We ran DFT (LDA) on In₂CuNi (P6̄m2, no. 187) (remark: doubtful: it includes the strain energy of another functional's geometry) and found that its energy of formation is 0.13 eV/atom.
When Ni₄Pd₃Pt (I4/mmm, no. 139) ((001) biaxial strain, ε = -1.5%) is calculated with SevenNet-l3i5 (machine-learned potential), the energy relative to the unstrained cell is 3.361 meV/atom and the mean in-plane stress, positive in tension is -2.793 GPa.
When PbPdTi (F4̄3m, no. 216) is calculated with GLLB-SC, the computed smallest direct gap is 1.235 eV.
Experimentally, AgAlO2 (Pna21) has a = 5.431, b = 6.98, c = 5.375 Å (diffraction, on the paper's own axes). We ran DFT (r2SCAN) on AgAlO2 (Pna21) (+1% biaxial strain in the (001) plane) and found that its lattice constant a is 5.446 Å, its lattice constant b is 7.038 Å, its lattice constant c is 5.358 Å, its density is 5.397 g/cm³, its mean distance to the nearest neighbour is 1.909 Å and its shortest distance from O to its first shell of neighbours is 1.756 Å.
Experiment gives unstrained Fe3Ge (P63/mmc) a volume of 12.21 Å³/atom (diffraction). We ran SCAN+rVV10 on L12 Fe₃Ge (ε_[001] = -1%, uniaxial) and found that its volume is 12.0 Å³/atom.
When GaZnCuSe₃ (Cc, no. 9) is calculated with DFT (r2SCAN), the hole mass (harmonic mean over directions) is 0.261 m_e and the energy relative to the Cm order with 71% unlike pairs is -1.410 meV/atom.
We ran PET-OMat-S (machine-learned potential) on MgZnGa (I4mm) (remark: doubtful: it relaxed to a cell whose proportions differ from the given one's by over 8%) and found that its elastic constant C11 is 45.43 GPa, its elastic constant C12 is 50.25 GPa, its elastic constant C13 is 41.39 GPa, its elastic constant C33 is 67.39 GPa and its elastic constant C44 is 6.76 GPa.
Experiment gives unstrained PdAg2O2 (Immm) a volume of 13.56 Å³/atom (diffraction). We ran DFT (r2SCAN) on PdAg₂O₂ (Immm, no. 71) ((010) biaxial strain, ε = +2%) and found that its volume is 14.0 Å³/atom.